Simulation summary

rhombohedral NaCdF3 (R3c) by r2SCAN → mean atomic volume 14 Å3/atom
orthorhombic HfTa2VO8 (C222), at 9 GPa by r2SCAN → mean atomic volume 12 Å3/atom
trigonal CaCdZn2O4 (P3m1) by PBEsol → mean atomic volume 14 Å3/atom
CoAuPd4Sn6 (P-3m1) by r2SCAN → mean atomic volume 20 Å3/atom
monoclinic Ag4Sn (C2/m) by r2SCAN → mean atomic volume 18 Å3/atom
cubic MgHfNi4 (F-43m) by OFR2 → mean atomic volume 13 Å3/atom
orthorhombic Ba2SrY3Ag3In3 (Imm2) by PBEsol → mean atomic volume 28 Å3/atom
monoclinic Ag2HfSe3 (C2/m), at 2 GPa by r2SCAN → mean atomic volume 23 Å3/atom
rhombohedral RbKCl2F12 (R-3), -1% biaxial strain in the (11-20) plane by HSE06 → mean atomic volume 15 Å3/atom
rhombohedral Zr6Al2BC (R-3m) by PET-OMat-S (machine-learned potential) → mean atomic volume 19 Å3/atom
cinnabar (HgS), at 0.5 GPa by PET-OMAD-S+D3(BJ) (machine-learned potential) → mean atomic volume 21 Å3/atom [experimental value: HgS (P3221) at ambient pressure: volume = 23.55 Å³/atom (diffraction)]
orthorhombic Na2PtS2 (Immm), -1.6% uniaxial strain along [010] by PBEsol → mean atomic volume 20 Å3/atom
rhombohedral In2Ga3As2Sb3 (R3m) by PET-MAD-S 1.6 (machine-learned potential) → mean atomic volume 29 Å3/atom
trigonal Fe3Co4Ni3 (P3m1) by MACE-MPA-0 (machine-learned potential) → mean atomic volume 11 Å3/atom
tetragonal CdSn2Se3 (I4/mmm) by PBEsol → mean atomic volume 25 Å3/atom
monoclinic LiRuO3 (P21/m) by SevenNet-0 (machine-learned potential) → mean atomic volume 12 Å3/atom